Computed values

With HSE06, we obtain for W<sub>8</sub>Cu<sub>3</sub>Bi<sub>4</sub>LiO<sub>32</sub> (space group P-1, triclinic) an atomic volume of 13 Å³/atom.
Calculations on GaCo<sub>3</sub>Mn<sub>2</sub> (space group Immm, orthorhombic) with r2SCAN yield an atomic volume of 11 Å³/atom.
Calculations on Au<sub>3</sub>K<sub>3</sub>I<sub>8</sub> (space group C2/c, monoclinic) with r²SCAN+rVV10 yield an atomic volume of 37 Å³/atom.
With r2SCAN, we obtain for Tl<sub>2</sub>Y<sub>5</sub>Te<sub>2</sub> (space group Cmce, orthorhombic) an atomic volume of 29 Å³/atom.
With HSE06, we obtain for CuZnGaTe3 (space group Cm) an atomic volume of 28 Å³/atom.
With r²SCAN+rVV10, we obtain for Ag8Se (space group I4/mmm) an atomic volume of 17 Å³/atom.
With r2SCAN, we obtain for RhYGe (space group Pnma, orthorhombic) an atomic volume of 19 Å³/atom.
Calculations on AgSn4 (space group Ccce) with r2SCAN yield an atomic volume of 26 Å³/atom.
Calculations on Bi<sub>2</sub>PbBa<sub>2</sub> (space group Immm, orthorhombic) with r²SCAN+rVV10 yield an atomic volume of 39 Å³/atom.
With PBEsol, we obtain for wurtzite AlN (space group P63mc) an atomic volume of 10 Å³/atom. Measurements on it find a volume of 10.43 Å³/atom (diffraction).
Calculations on Li4P2O7 (space group P-1) with HSE06 yield an atomic volume of 11 Å³/atom. In experiments on Li4P2O7 (P21/c), the volume is 10.96 Å³/atom (diffraction).
With HSE06, we obtain for Ga<sub>16</sub>Ag<sub>15</sub>LiSe<sub>24</sub>S<sub>8</sub> (space group P1, triclinic) an atomic volume of 24 Å³/atom.
With r2SCAN, we obtain for half-Heusler PdMnSb an atomic volume of 20 Å³/atom. In experiments on PdMnSb (F-43m), the volume is 20.16 Å³/atom (diffraction).
Calculations on Sn3SiO5 (space group Cc) with r2SCAN yield an atomic volume of 16 Å³/atom.
With r²SCAN+U, we obtain for CrNi<sub>4</sub>Li<sub>3</sub>O<sub>8</sub> (space group C2/m, monoclinic) an atomic volume of 9 Å³/atom.
With r²SCANh, we obtain for rutile GeO<sub>2</sub> (space group P4<sub>2</sub>/mnm, tetragonal) an atomic volume of 9 Å³/atom. Experimentally, it has a volume of 9.26 Å³/atom (diffraction).
With r²SCAN+rVV10, we obtain for InCo<sub>2</sub>Y<sub>6</sub> (space group Immm, orthorhombic) an atomic volume of 25 Å³/atom.
Calculations on GaBi<sub>2</sub>O<sub>5</sub> (space group Cc, monoclinic) with HSE06 yield an atomic volume of 15 Å³/atom.
Calculations on CaAu11Al (space group C2/m) with r2SCAN yield an atomic volume of 19 Å³/atom.
With HSE06, we obtain for AlYN<sub>2</sub> (space group Pna2<sub>1</sub>, orthorhombic) an atomic volume of 14 Å³/atom.
With r²SCAN+rVV10, we obtain for Ge<sub>2</sub>Sb<sub>2</sub>S<sub>5</sub> (space group P-3m1, trigonal) an atomic volume of 23 Å³/atom.
With r²SCAN+rVV10, we obtain for CoSc7Br12 (space group R-3) an atomic volume of 26 Å³/atom.
With r2SCAN, we obtain for BaCu3Al2 (space group Cmmm) an atomic volume of 18 Å³/atom.
With r²SCAN+rVV10, we obtain for Nb<sub>2</sub>TiZnO<sub>8</sub> (space group P2, monoclinic) an atomic volume of 11 Å³/atom.